1. ordered CaMo0.5W0.5O4 in No. 82: LDA density 5.549 g/cm³, mean distance to the nearest neighbour 1.878 Å, lattice constant a 5.144 Å, lattice constant c 11.04 Å, mean distance from W to its 4 nearest neighbours 1.785 Å, mean distance from Mo to its 4 nearest neighbours 1.772 Å
2. CdSe2O5(001) in No. 15, 13.1 Å film: PBEsol calculated band gap 3.13 eV
3. NaCr2S4(110) in No. 10, 14.9 Å film: PBE work function 4.94 eV
4. W2Mo(001) in No. 69, 6.7 Å film: PET-OMAD-S (machine-learned potential) surface energy 3.52 J/m²
5. CoPd3Ni2 in No. 12: LDA volume 12.4 Å³ per atom
6. InGa2As3(010) in No. 36, 7.1 Å film: PBEsol electron affinity 3.93 eV
7. Zr2Ir in No. 140, Ag atom occupying an Ir lattice site, 1 in 8: LAK (remark: doubtful: it includes the strain energy of another functional's geometry) substitution energy 3.17 eV
8. HfSeS in No. 12: PBE+D3(BJ) energy of mixing from HfS2 and HfSe2 in the P-3m1 structure -0.039 meV/atom
9. GeC3 in No. 115: PBE shear modulus (Hill average) 222.5 GPa, Young's modulus (Hill average) 516.9 GPa, Poisson's ratio (Hill average) 0.162, longitudinal speed of sound in a polycrystal 10.34 km/s, transverse speed of sound in a polycrystal 6.571 km/s, elastic Debye temperature 1044 K
10. Nb2CN in No. 166, neutral C self-interstitial, 28-atom cell, from the pure elements: LDA (remark: doubtful: it includes the strain energy of another functional's geometry) formation energy 4.51 eV
11. MgMnN2(110) in No. 122, 6.4 Å film: RPBE (remark: doubtful) ionization potential 3.62 eV
12. niobium(II) sulfide in No. 164: r2SCAN density of states within about 0.4 eV of the Fermi level 0.603 states/eV per atom
13. In2AlAs2Sb(010) in No. 44, 8.6 Å film: rSCAN ionization potential 4.95 eV
14. cubic cobalt diselenide(001) in No. 205, 5.8 Å film: PBEsol ionization potential 4.94 eV
15. TiTaC2 in No. 123: LDA (VWN) density of states within about 0.2 eV of the Fermi level 0.304 states/eV per atom, mean Fermi velocity 6.642 10⁵ m/s
16. Hf2Al3(100) in No. 43, 4.7 Å film: LDA (remark: doubtful: it includes the strain energy of another functional's geometry) surface energy 2.01 J/m²
17. ordered Si0.125Ge0.875 in No. 8, neutral vacant Si site, 32-atom cell: PBE density of states within about 0.4 eV of the Fermi level 0.146 states/eV per atom
18. WSSe in P-6m2: WC calculated widest gap near the Fermi level 0.531 eV, calculated gap between filled and empty levels 0.531 eV [measured: WSSe (P3m1): optical gap 1.89 eV (film, 1 layer, 4 K, reflectance contrast and photoluminescence)]
19. ZrNi, slab cut parallel to the (001) plane, about 8 Å thick: revPBE+SOC calculated band gap 0.00 eV
20. MnP-type palladium monogermanide in No. 62: LDA density of states within about 0.2 eV of the Fermi level 0.259 states/eV per atom
21. β-trisilicon tetranitride(0001), 7.3 Å film: SCAN ionization potential 6.01 eV
22. Mn3VIn2B4 in No. 8: PBE (remark: doubtful) volume 10.9 Å³ per atom
23. Ti3Cr3S in Cm, (010) surface, 11.4 Å film: LDA (remark: doubtful) density of states within about 0.2 eV of the Fermi level 1.005 states/eV per atom
24. gold(111), 9.5 Å film: r2SCAN+D3(BJ) work function 5.13 eV [measured: work function 5.3 eV (single crystal, (111) face)]
25. yttrium trichloride in No. 12, 2D sheet, 1 layer: MACE-MPA-0+D3(BJ) (machine-learned potential) cleavage energy 0.13 J/m²
26. FeCo, slab cut parallel to the (110) plane, about 8 Å thick, with Al for the outermost Co: PBEsol net magnetic moment 1.58 μB per atom
27. ordered Mg0.5Zn0.5SiN2 in No. 7: PBE mean distance from Mg to its 4 nearest neighbours 2.096 Å, mean distance from Zn to its 4 nearest neighbours 2.076 Å
28. ordered InBr0.75Cl0.25 in No. 8: r2SCAN hole mass (harmonic mean over directions) 0.373 m_e, energy of mixing from InBr and InCl in the Cmcm structure 3.423 meV/atom
29. hexagonal yttrium disilicide(11-20), 10.2 Å film: PBEsol work function 3.85 eV [measured: YSi2 (phase not stated): work function 3.48 eV (thermionic emission)]
30. PbSiGe2 in P3m1, (11-20) surface, 4.2 Å film: PBE calculated smallest direct gap 0.488 eV
31. ordered GaTe0.5Se0.5 in No. 160, 2D sheet, 1 layer: r2SCAN (remark: doubtful: it includes the strain energy of another functional's geometry) formation energy -0.53 eV per atom
32. triclinic ruthenium tetraphosphide: LDA lattice constant a 4.674 Å, lattice constant b 7.093 Å, lattice constant c 7.470 Å, density 4.951 g/cm³, mean distance to the nearest neighbour 2.200 Å, shortest distance between two atoms 2.152 Å [measured: a = 4.713 Å (diffraction, on the paper's own axes), density 4.84 g/cm³ (h (triclinic), 298 K, X-ray density)]